Compound, Symmetry, System, Theory, Result, experimental value
In3Ni2, -, "(0001)-cut slab, about 10 Å thick, with Ge for the outermost In", DFT-LDA, density of states within about 0.2 eV of the Fermi level 0.431 states/eV per atom, -
zinc-blende GaSb, F-43m, "(110) surface, 6.6 Å film", DFT (PBEsol), ionization potential 4.55 eV, ionisation energy = 4.91 eV ((110) face)
TiZr2HfO8, "I-42m, No. 121", "neutral hafnium antisite on the zirconium site (Hf_Zr), 24-atom cell", hybrid DFT (HSE06), theoretical widest gap near the Fermi level 5.100 eV; theoretical gap between filled and empty levels 5.100 eV, -
GaAlAsSb, P3m1, "(11-20) surface, 6.3 Å film", DFT (PBEsol), electron affinity 4.66 eV, -